Simulation summary

In4AlP5 (I-4); GW (G0W0@HSE06); calculated band gap: 2.0 eV [measured: Al0.2In0.8P (P63mc): band gap = 1.8 eV (nanostructure, 300 K, broad cathodoluminescence peak assigned to the shell)]
Y-Sc-Ni-Ga compound YScNi4Ga2 (#187); DFT (r2SCAN); density of states within about 0.2 eV of the Fermi level: 0.613 states/eV per atom